Calculated properties

compound; space group; case; theory; remark; result; measured
spinel zinc cobaltite; -; on the r2SCAN+U structure; G0W0@HSE06; -; calculated band gap Eg 4.02 eV; ZnCo2O4 (Fd-3m): band gap = 1.3 eV (film, x-ray photoemission and absorption with optical spectroscopy)
TiPd6Au2; C2/m; 197Au Mössbauer spectrum; r2SCAN; -; "QS(Au) -1.08 mm/s; principal component of the electric field gradient at the gold site -10.2 ×10²¹ V/m²; quadrupole asymmetry parameter for gold 0.04"; -
monoclinic FO2Sb; Cc, #9; F_O defect, site 4a at 0.07 0.08 0.75, in equilibrium with the phases into which the crystal would decompose; r²SCAN with HSE06 band edges; further charges may be stable; defect formation energy at mid-gap -0.51 eV; -
triclinic BrCl3CuGa; P1, #1; -; r²SCAN+rVV10; -; "root-mean-square displacement of Cu along one axis at 0 K 0.063 Å; root-mean-square displacement of Ga along one axis at 0 K 0.049 Å; root-mean-square displacement of Br along one axis at 0 K 0.053 Å; root-mean-square displacement of Cl along one axis at 0 K 0.064 Å"; -
orthorhombic Co2InY6; Immm, #71; -; r2SCAN; -; θCW 481 K; -
Sb2TeSe2; R3m; electrons; r²SCAN+SOC; The undoped crystal's own electrons and holes change the coefficient by 10 μV/K or more up to 10¹⁹ per cm³ at 600 K and up to 10¹⁹ at 900 K, and the second set's often at heavier doping and lower temperature too. Those values, of which some even have their sign reversed, hang on the gap, and on giving electrons and holes the same relaxation time. r2SCAN usually makes a gap too narrow. HSE06 gives these bands a gap of 0.32 eV; highest power factor normalised by the relaxation time at 300 K 12 ×10¹⁰ W/(m K² s); -
tetragonal BaGaPt2Zn; I-4m2, #119; -; r2SCAN; -; "principal component of the electric field gradient at the platinum site -12.8 ×10²¹ V/m²; quadrupole asymmetry parameter for platinum 0.48"; -
monoclinic Cu5Mn; C2/m, #12; -; r²SCAN+SOC; -; "orbital magnetic moment of manganese with spins along [1 0 0.40] 0.011 μB; m_orb(Mn) for M ∥ b 0.012 μB"; -
orthorhombic NRhY3; Cmcm, #63; -; r2SCAN; -; "distance to the convex hull 109 meV per atom; cohesive energy (E_coh) 5.59 eV/atom; D(EF) 0.38 per eV per atom; bare linear specific-heat coefficient γb 4.55 mJ/(mol K²); D_calc 6.25 g/cm3"; -
LaFe2SiN; Cmcm; -; r2SCAN; -; "quadrupole asymmetry parameter for silicon 0.07; principal component of the electric field gradient at the nitrogen site 0.25 ×10²¹ V/m²; quadrupole asymmetry parameter for nitrogen 0.41; magnitude of the N quadrupole coupling constant 0.125 MHz; highest zero-field quadrupole resonance frequency of the N nuclei 0.107 MHz"; -
monoclinic BrCe2LaO4; P2/m, #10; -; HSE06; -; highest Ce on-site moment magnitude within atom-centered spheres 0.92 μB; -
VCr2; Cmcm; -; r²SCAN+SOC; -; "MAE density 0.020 MJ/m³; E_MAE 0.0016 meV per magnetic atom"; -
Sr2Pb; Pnma; holes; r²SCAN+SOC; The undoped crystal's own electrons and holes change the coefficient by 10 μV/K or more up to 10¹⁹ per cm³ at 600 K and up to 10²⁰ at 900 K, and the second set's often at heavier doping and lower temperature too. Those values, of which some even have their sign reversed, hang on the gap, and on giving electrons and holes the same relaxation time. r2SCAN usually makes a gap too narrow. HSE06 gives these bands a gap of 0.12 eV; thermoelectric power (TEP) at 300 K with doping of 1e+21 per cubic centimetre 23 μV K⁻¹; -
Fe3Ni2Rh2; C2/m; -; r²SCAN+SOC; -; "orbital magnetic moment of nickel with spins along [−0.42 0 1] 0.056 μB; orbital magnetic moment of rhodium with spins along [−0.42 0 1] 0.056 μB; orbital magnetic moment of nickel with spins along [1 0 0.93] 0.063 μB; orbital magnetic moment of rhodium with spins along [1 0 0.93] 0.057 μB"; -
Eu3SnI8; R-3m; -; r²SCAN+U; -; θCW 6.1 K; -
monoclinic potassium neodymium tungstate (KNdW2O8); C2/m, #12; -; r2SCAN; -; m*_pol (electron) 8.4 mₑ; -
monoclinic BeCaO5Os; C2/c, #15; 189Os Mössbauer parameters; r2SCAN; -; "Os quadrupole coupling constant 7.60 mm/s; principal component of the electric field gradient at the osmium site 10.7 ×10²¹ V/m²; quadrupole asymmetry parameter for osmium 0.85"; -
hexagonal MnTe2Ti6; P-62m, #189; -; r2SCAN; -; "mean-field estimate of the ordering temperature 735 K; θCW 735 K; magnon bandwidth 213 meV; spin wave stiffness D 674 meV Å²; Aex 4.9 pJ/m"; -
Cs3GdV2O8; P-3m1; -; r²SCAN+SOC; -; "MAE density -0.018 MJ/m³; E_MAE -0.031 meV per magnetic atom"; -
monoclinic FeTaTe3; P2_1/m, #11; v_Ta⁰ defect, Ta-rich; r²SCAN+rVV10; ends as Fe on Ta's site beside a vacancy of Fe; defect formation enthalpy ΔHf 2.02 eV; -
clinopyroxene CaGe2MgO6; -; Al_Ge defect, in the growth that favours it most; r²SCAN with HSE06 band edges; -; defect formation energy at mid-gap 1.07 eV; -
orthorhombic Ag2AuLa3; Cmmm, #65; -; r2SCAN; -; "principal component of the electric field gradient at the gold site -5.35 ×10²¹ V/m²; quadrupole asymmetry parameter for gold 0.52; magnitude of the Au quadrupole coupling constant 70.8 MHz; highest zero-field quadrupole resonance frequency of the Au nuclei 37.0 MHz"; -
monoclinic LaMgO6SrTa; Pc, #7; W_Ta defect, in the growth that favours it most; r²SCAN with HSE06 band edges; -; defect formation energy at mid-gap -0.64 eV; -
rhombohedral As3NaZn4; R-3m, #166; -; HSE06+SOC; -; intrinsic electrical conductivity divided by the relaxation time at 300 K 7.3e-06 ×10¹⁸ per Ω m s; -